Calculated properties

TASK predicts that GeBi2Sb2Te7 (P3m1) has a theoretical direct gap Eg,dir of 0.497 eV. HSE06@PBE gives MgPb2Zn5Te8 (P3m1) a theoretical direct gap Eg,dir of 1.788 eV. B3LYP predicts that vacancy-ordered double perovskite potassium hexachlorotitanate (Fm3̄m, cubic) (+1.6% uniaxial strain parallel to [110]) has a theoretical direct gap Eg,dir of 3.760 eV. GLLB-SC predicts that tetragonal Cs₂BaPbCl₆ (P4/mmm, tetragonal) has a theoretical direct gap Eg,dir of 4.751 eV. Measurements on SnO2 (P42/mnm) find a band gap of 3.5 eV (n-type electrode). HSE06@PBE gives SnO2 (P6422) a theoretical direct gap Eg,dir of 3.742 eV. GW (G₀W₀@PBEsol) predicts that cubic cesium hexachlorotitanate (Fm3̄m, cubic) has a theoretical direct gap Eg,dir of 4.977 eV. DFT-LDA predicts that rhombohedral Ba₂OS (R3̄m, rhombohedral) has a theoretical direct gap Eg,dir of 1.818 eV. GGA-PBE predicts that trigonal ordered ZnSe₀.₅S₀.₅ (P3m1, trigonal) has a theoretical direct gap Eg,dir of 1.559 eV. In the lab, unstrained Mo0.5W0.5S2 (alloy, 2H, P63/mmc) shows a smallest direct gap of 1.94 eV (80 K, reflectance spectroscopy). HSE06@PBE gives WMoS4 (Pm) (+2.25% biaxial strain in the (001) plane) a theoretical direct gap Eg,dir of 2.080 eV. Measurements on PbS0.5Se0.5 (alloy, Fm-3m) find a band gap of 0.33 eV (300 K). GGA-PBE gives rhombohedral ordered PbS₀.₅Se₀.₅ (R3̄m, rhombohedral) a theoretical direct gap Eg,dir of 0.249 eV. GGA-PBE gives rhombohedral Lu₄ScGaAl₂O₁₂ (R3, rhombohedral) (+1.2% uniaxial strain parallel to [11̄00]) a theoretical direct gap Eg,dir of 3.742 eV. GW (G₀W₀@PBE) predicts that orthorhombic GaAlB₂N₄ (Amm2, orthorhombic) (-1% uniaxial strain parallel to [100]) has a theoretical direct gap Eg,dir of 4.499 eV. GGA-PBE predicts that Ti3Si3N8 (P-6) has a theoretical direct gap Eg,dir of 2.132 eV. HSE06@PBE predicts that monoclinic ordered Ge₀.₅Si₀.₅O₂ (P2₁, monoclinic) (under an applied pressure of 3 GPa) has a theoretical direct gap Eg,dir of 6.119 eV. In the lab, HgTe (F-43m) shows a band gap of 0.0 eV (300 K). B3LYP predicts that wurtzite mercuric telluride (relaxed from Cmc2_1) has a theoretical direct gap Eg,dir of 0.503 eV. LAK gives rhombohedral AlBP₂ (R3m, rhombohedral) a theoretical direct gap Eg,dir of 2.063 eV. In the lab, RbBr (rocksalt, Fm-3m) shows a band gap of 7.4 eV. HSE gives CsCl-type RbBr (Pm-3m) a theoretical direct gap Eg,dir of 5.450 eV. As measured, RbI (rocksalt, Fm-3m) has a band gap of 6.1 eV. GW (G₀W₀@PBE) gives CsCl-type rubidium iodide a theoretical direct gap Eg,dir of 5.469 eV. HSE06@PBE gives SiS2 (P6222) a theoretical direct gap Eg,dir of 3.135 eV. HSE predicts that lonsdaleite germanium has a theoretical direct gap Eg,dir of 0.287 eV. HSE gives trigonal ordered Ge₀.₇₅Si₀.₂₅ (P3m1, trigonal) (-0.5% uniaxial strain parallel to [0001]) a theoretical direct gap Eg,dir of 0.581 eV. GGA-PBE predicts that trigonal BIn₂N₃ (P3m1, trigonal) has a theoretical direct gap Eg,dir of 0.399 eV. PBEsol+D3(BJ) predicts that hexagonal ordered InSe₀.₅S₀.₅ (P6̄m2, hexagonal) (under biaxial strain of +1.5% in the (0001) plane) has a theoretical direct gap Eg,dir of 0.146 eV. HSE06@PBE predicts that orthorhombic TaNbO₅ (Pmm2, orthorhombic) (+3.6% shear deformation between [100] and [010]) has a theoretical direct gap Eg,dir of 4.579 eV. r²SCAN gives triclinic ScGaGeSiO₇ (P1, triclinic) (under biaxial strain of -2% in the (001) plane) a theoretical direct gap Eg,dir of 4.755 eV. r2SCAN0 predicts that K2PtCl6-type rubidium hexachlorozirconate has a theoretical direct gap Eg,dir of 5.968 eV. HSE06@PBE gives RbLiTa2O6 (Pmm2) a theoretical direct gap Eg,dir of 4.164 eV. GGA-PBE predicts that rhombohedral ordered Cd₀.₆Zn₀.₄S (R3m, rhombohedral) has a theoretical direct gap Eg,dir of 1.171 eV. mBJ predicts that cubic ordered Sn₀.₅Si₀.₅O₂ (F4̄3m, cubic) has a theoretical direct gap Eg,dir of 5.131 eV. Experimentally, Mg0.5Zn0.5O (alloy, P63mc) has a band gap of 4.5 eV (film). PBE+D3(BJ) gives hexagonal ordered Mg₀.₅Zn₀.₅O (P6̄m2, hexagonal) a theoretical direct gap Eg,dir of 1.941 eV. HSE predicts that monoclinic YSc₂In₃N₆ (C2/m, monoclinic) has a theoretical direct gap Eg,dir of 1.506 eV. Measurements on Mg2Ge (Fm-3m) find a smallest direct gap of 1.64 eV. GW (G₀W₀@PBE) gives cubic magnesium germanide a theoretical direct gap Eg,dir of 1.594 eV.